compound & space group & case & experiment & theory & result \\
\hline
ScAlO3 & R3m & - & ScAlO3 (Pnma): longitudinal speed of sound = 9.25 km/s (polycrystal, bulk density 4.15 g/cm3); ScAlO3 (perovskite, Pnma): transverse speed of sound = 5.72 km/s (isotropic aggregate value) & DFT (PBEsol) & elastic stiffness constant C13 148.5 GPa; elastic stiffness constant C33 306.6 GPa; elastic stiffness constant C44 124.6 GPa; ν_H 0.296; speed of sound (longitudinal, polycrystalline) 9.338 km/s; polycrystalline transverse sound velocity 5.024 km/s \\
PbZnSSe & R3m & - & - & DFT (PBE) & elastic stiffness constant C13 22.94 GPa; elastic stiffness constant C33 75.58 GPa; elastic stiffness constant C44 10.28 GPa; ν_H 0.336; speed of sound (longitudinal, polycrystalline) 3.158 km/s; polycrystalline transverse sound velocity 1.569 km/s \\
Cd5ZnS5Se & P31m & - & - & DFT (PBEsol) & elastic stiffness constant C13 44.27 GPa; elastic stiffness constant C33 101.2 GPa; elastic stiffness constant C44 16.27 GPa; ν_H 0.361; speed of sound (longitudinal, polycrystalline) 4.186 km/s; polycrystalline transverse sound velocity 1.952 km/s \\
CdHgZnS3 & P3m1 & - & - & DFT (PBE) & elastic stiffness constant C13 37.69 GPa; elastic stiffness constant C33 104.7 GPa; elastic stiffness constant C44 17.40 GPa; ν_H 0.342; speed of sound (longitudinal, polycrystalline) 3.914 km/s; polycrystalline transverse sound velocity 1.917 km/s \\
CdZn2S3 & P3m1 & - & - & DFT (PBE) & elastic stiffness constant C13 38.66 GPa; elastic stiffness constant C33 119.7 GPa; elastic stiffness constant C44 22.11 GPa; ν_H 0.317; speed of sound (longitudinal, polycrystalline) 4.765 km/s; polycrystalline transverse sound velocity 2.465 km/s \\
PdPt & P4/mmm & on the lattice of NiPt & - & DFT (PBEsol) & elastic stiffness constant C13 459.4 GPa; elastic stiffness constant C33 592.0 GPa; elastic stiffness constant C44 216.2 GPa; ν_H 0.379; speed of sound (longitudinal, polycrystalline) 5.850 km/s; polycrystalline transverse sound velocity 2.587 km/s \\
ordered In0.5Al0.5N & P-4m2 & - & - & PBE+D3(BJ) & elastic stiffness constant C13 129.2 GPa; elastic stiffness constant C33 218.6 GPa; elastic stiffness constant C44 107.8 GPa; ν_H 0.288; Vickers hardness predicted by an empirical model 11.88 GPa; speed of sound (longitudinal, polycrystalline) 6.968 km/s \\
ordered Sn0.2Si0.8C & I-4m2 & - & - & GFN1-xTB (tight binding) & elastic stiffness constant C13 134.3 GPa; elastic stiffness constant C33 298.2 GPa; elastic stiffness constant C44 142.0 GPa \\
MoSeTe & P-6m2 & - & - & DFT-LDA & elastic stiffness constant C13 14.69 GPa; elastic stiffness constant C33 54.64 GPa; elastic stiffness constant C44 23.49 GPa; ν_H 0.194 \\
TaMoN & R3m & - & - & DFT (PBE) & elastic stiffness constant C13 230.3 GPa; elastic stiffness constant C33 426.6 GPa; elastic stiffness constant C44 60.47 GPa; direction-averaged Drude plasma frequency 4.609 eV; intraband plasma frequency ω_p (E ∥ ab) 4.558 eV; Drude plasma energy ħω_p along the c axis 4.709 eV \\
In2GaAlS6 & P-6m2 & - & - & DFT (PBEsol) & elastic stiffness constant C13 48.28 GPa; elastic stiffness constant C33 152.4 GPa; elastic stiffness constant C44 40.07 GPa; ν_H 0.338; speed of sound (longitudinal, polycrystalline) 5.428 km/s; polycrystalline transverse sound velocity 2.686 km/s \\
MgZn5STe5 & P3m1 & - & - & r2SCAN meta-GGA & elastic stiffness constant C13 28.36 GPa; elastic stiffness constant C33 100.9 GPa; elastic stiffness constant C44 17.36 GPa; ν_H 0.309; speed of sound (longitudinal, polycrystalline) 3.923 km/s; polycrystalline transverse sound velocity 2.061 km/s \\
ordered Sn0.1Si0.9 & I-4m2 & - & - & GFN1-xTB (tight binding) & elastic stiffness constant C13 62.02 GPa; elastic stiffness constant C33 123.8 GPa; elastic stiffness constant C44 46.93 GPa \\
YAlO3 & P3m1 & - & YAlO3 (Pnma): longitudinal speed of sound = 8.127 km/s (isotropic value from measured K); YAlO3 (perovskite structure, Pnma): transverse speed of sound = 4.57 km/s (polycrystal) & DFT (PBEsol) & elastic stiffness constant C13 63.86 GPa; elastic stiffness constant C33 75.95 GPa; elastic stiffness constant C44 55.70 GPa; ν_H 0.335; speed of sound (longitudinal, polycrystalline) 5.704 km/s; polycrystalline transverse sound velocity 2.841 km/s \\
NiMo & P4/mmm & - & - & DFT (PBEsol) & elastic stiffness constant C13 219.4 GPa; elastic stiffness constant C33 334.6 GPa; elastic stiffness constant C44 158.3 GPa; direction-averaged Drude plasma frequency 6.968 eV; intraband plasma frequency ω_p (E ∥ ab) 7.436 eV; Drude plasma energy ħω_p along the c axis 5.923 eV \\
YAlInN3 & P3m1 & - & - & r²SCAN+rVV10 & elastic stiffness constant C13 98.83 GPa; elastic stiffness constant C33 410.5 GPa; elastic stiffness constant C44 100.3 GPa; ν_H 0.288; speed of sound (longitudinal, polycrystalline) 7.176 km/s; polycrystalline transverse sound velocity 3.915 km/s \\
ZrTaSi2 & R-3m & - & - & DFT (PBE) & elastic stiffness constant C13 116.7 GPa; elastic stiffness constant C33 169.8 GPa; elastic stiffness constant C44 102.8 GPa; direction-averaged Drude plasma frequency 4.342 eV; intraband plasma frequency ω_p (E ∥ ab) 4.372 eV; Drude plasma energy ħω_p along the c axis 4.281 eV \\
1T-TiSe2 & P-3m1 & - & C33 = 39 GPa (trigonal, single crystal, inelastic neutron scattering), C44 = 14.3 GPa (trigonal, single crystal, inelastic neutron scattering) & PBE+D3(BJ) & elastic stiffness constant C13 18.30 GPa; elastic stiffness constant C33 61.01 GPa; elastic stiffness constant C44 22.49 GPa \\
VSSe & P3m1 & - & - & PBE+D3(BJ) & elastic stiffness constant C13 12.05 GPa; elastic stiffness constant C33 52.95 GPa; elastic stiffness constant C44 24.39 GPa \\
ordered GaP0.75As0.25 & I-42m & - & - & r2SCAN meta-GGA & elastic stiffness constant C13 58.58 GPa; elastic stiffness constant C33 135.6 GPa; elastic stiffness constant C44 70.19 GPa; ν_H 0.231; Vickers hardness predicted by an empirical model 8.359 GPa; speed of sound (longitudinal, polycrystalline) 5.959 km/s \\
SrMgO2 & P4/mmm & - & - & DFT (PBEsol) & elastic stiffness constant C13 58.31 GPa; elastic stiffness constant C33 224.6 GPa; elastic stiffness constant C44 72.38 GPa; ν_H 0.231; speed of sound (longitudinal, polycrystalline) 6.981 km/s; polycrystalline transverse sound velocity 4.130 km/s \\
ordered Cd0.5Hg0.5CaS2 & P3m1 & - & - & r2SCAN meta-GGA & elastic stiffness constant C13 37.22 GPa; elastic stiffness constant C33 69.93 GPa; elastic stiffness constant C44 4.89 GPa; ν_H 0.417; speed of sound (longitudinal, polycrystalline) 3.936 km/s; polycrystalline transverse sound velocity 1.483 km/s \\
hcp Al & P63/mmc & started as hcp & Al (Fm-3m): Poisson's ratio = 0.34; Al (phase not stated): longitudinal speed of sound = 6.42 km/s (rolled, isotropic) & DFT (PBE) & elastic stiffness constant C13 51.04 GPa; elastic stiffness constant C33 112.0 GPa; elastic stiffness constant C44 13.21 GPa; ΔE relative to P63/mmc 19.63 meV per atom; ν_H 0.363; speed of sound (longitudinal, polycrystalline) 6.167 km/s \\
Cd2ZnSeTe2 & P3m1 & - & - & revPBE+D3(BJ) & elastic stiffness constant C13 36.64 GPa; elastic stiffness constant C33 78.09 GPa; elastic stiffness constant C44 8.76 GPa; ν_H 0.388; speed of sound (longitudinal, polycrystalline) 3.357 km/s; polycrystalline transverse sound velocity 1.435 km/s \\